Benchmark for BiTeBr (P3m1)

Formation energy. Calculations give -0.548 eV/atom with r2SCAN+rVV10, -0.508 eV/atom with DFT-PBE, -0.555 eV/atom with r2SCAN+D4, -0.644 eV/atom with r2SCAN+D3(BJ), -0.561 eV/atom with DFT (r2SCAN), -0.601 eV/atom with HSE06+D3(BJ), -0.483 eV/atom with optB86b-vdW, -0.471 eV/atom with vdW-DF-cx, -0.6 eV/atom with PET-OMat-S+D3(BJ) (machine-learned potential), -0.551 eV/atom with r2SCAN+D3, -0.599 eV/atom with rev-vdW-DF2, -0.501 eV/atom with HSE06+D3, -0.568 eV/atom with RPA@r2SCAN and -0.603 eV/atom with DFT (LDA). Experiment gives -127.2 kJ/mol, or -0.4394 eV/atom (formation enthalpy, 298 K, from decomposition vapour pressure data).

Highest zone-center phonon (calculated without LO-TO splitting). Calculations give 159.6 cm⁻¹ with PET-OMat-S+D3(BJ) (machine-learned potential), 161 cm⁻¹ with r2SCAN+D4, 156.1 cm⁻¹ with rev-vdW-DF2 and 161.9 cm⁻¹ with r2SCAN+D3(BJ). Measurements give 152 cm⁻¹ (ambient-pressure layered phase, BiTeI type, single crystal, 300 K, Raman spectroscopy).

Bulk modulus. Calculations give 22 GPa with r2SCAN+rVV10 and 20 GPa with r2SCAN+D4. In the lab it is 22 GPa (ordered layered BiTeI-type, P3m1, powder, 300 K, high-pressure X-ray diffraction).